We ran DFT (PBE) on hawleyite (cadmium sulphide) and found that its E_form is -0.63 eV atom⁻¹. In the lab, CdS (F-43m) shows a formation enthalpy of -147.6 kJ/mol (powder, 298 K, oxide melt drop solution calorimetry).